| Formula | Symmetry | System | Method | Remark | Result | measured |
|---|---|---|---|---|---|---|
| W5TiSi4 | #123 | - | PBEsol+SOC | - | average DOS within approximately ±0.2 eV of the Fermi level 0.781 states/eV per atom | - |
| Pb2OFI | Cmme | - | HSEsol | - | atomic volume 23.0 Å³ per atom | - |
| Zn4Pt4AgCuLa2 | #10 | - | rev-vdW-DF2 | doubtful: it includes the strain energy of another functional's geometry | energy of mixing ΔE_mix (reference states: LaAgPt2Zn2 and LaCuPt2Zn2, both in space group Cccm) -0.410 meV/atom | - |
| RbNaBr2 | P4/nmm | - | PBEsol | - | calculated bandgap 3.56 eV | - |
| Cr2TaN | #65 | - | PBEsol | without LO-TO splitting | highest optical phonon frequency at Γ 661 cm^-1 | - |
| fluorite-type In2Au | - | - | r2SCAN | - | atomic volume 23.8 Å³ per atom | volume = 22.91 Å³/atom (diffraction) |
| OsLuSi3 | #107 | lattice fixed to that of LaOsSi3 | PBEsol | without LO-TO splitting | highest optical phonon frequency at Γ 403 cm^-1 | - |
| Al4NPSb2 | #6 | lattice fixed to that of Al4NPAs2 | PBEsol | - | calculated bandgap 0.00 eV | - |
| Ga2Rh3Ba | #191 | - | LDA | doubtful: it includes the strain energy of another functional's geometry | heat of formation -0.61 eV/atom | - |
| wurtzite magnesium selenide | - | - | r2SCAN+rVV10 | - | calculated minimum vertical band gap 3.333 eV | MgSe (zincblende, F-43m): band gap = 4.0 eV |
| Sc2In2AlN5 | R3m | - | PBEsol | - | elastic constant C33 402.6 GPa; elastic constant C44 99.90 GPa; ν_VRH 0.260; longitudinal wave velocity of the polycrystalline aggregate 7.640 km s⁻¹; transverse elastic wave velocity in the polycrystal 4.351 km s⁻¹; Debye temperature derived from elastic moduli 644.3 K | - |
| Li2Ba2ZrS5 | C2/m | -0.5% biaxial strain in the (001) plane | PBEsol | - | calculated bandgap 0.84 eV | - |
| SrAuZn2Ga | I4mm | - | r2SCAN | - | ρ_calc 7.787 g/cc; mean distance to the closest neighbouring atom 2.718 Å; a-axis lattice constant 4.403 Å; c 10.67 Å; ⟨dNN⟩ (Sr site, 18-fold coordination) 3.485 Å | - |
| Ag3Na3Sb2 | #166 | uniaxial strain ∥ [0001]: +2%, transverse dimensions constant | MACE-MPA-0 (machine-learned potential) | without LO-TO splitting | highest optical phonon frequency at Γ 190 cm^-1 | - |
| RhCdTlI6 | #149 | - | HSE06 | - | wavenumber of the lowest-lying optical phonon at the Brillouin zone centre (negative if imaginary) 14.41 cm^-1 | - |
| CuYMgAsP | #8 | - | r2SCAN+D3(BJ)-ATM | - | energy of mixing ΔE_mix (reference states: MgYCuP2 and MgYCuAs2, both in space group P3m1) 3.585 meV/atom | - |
| ZnCdSe2 | #26 | - | LDA | - | heat of formation -0.60 eV/atom | - |
| Sc2GeTe | #194 | - | r2SCAN | - | a-axis lattice constant 4.019 Å; c 13.38 Å; ρ_calc 5.146 g/cc; mean distance to the closest neighbouring atom 2.800 Å; shortest center-to-vertex distance in the Sc coordination polyhedron 2.733 Å; largest Sc–ligand distance in the first coordination shell 3.001 Å | - |
| HgCd3S2Te2 | #160 | - | M08-SO | - | calculated bandgap 1.94 eV | - |
| Sc2ZrIn | P4/mmm | - | RPA@r2SCAN | - | heat of formation -0.27 eV/atom | - |
| GaCaAsO | #186 | - | LDA | - | atomic volume 18.1 Å³ per atom | - |
| TaNb2 | Cmcm | - | SCAN+rVV10 | - | average DOS within approximately ±0.2 eV of the Fermi level 1.420 states/eV per atom | - |
| Pb2SrTl2Se4 | #12 | - | PBEsol | - | atomic volume 30.6 Å³ per atom | - |
| Sc6As3TeSe2 | #12 | - | HSE06 | - | calculated bandgap 0.00 eV | - |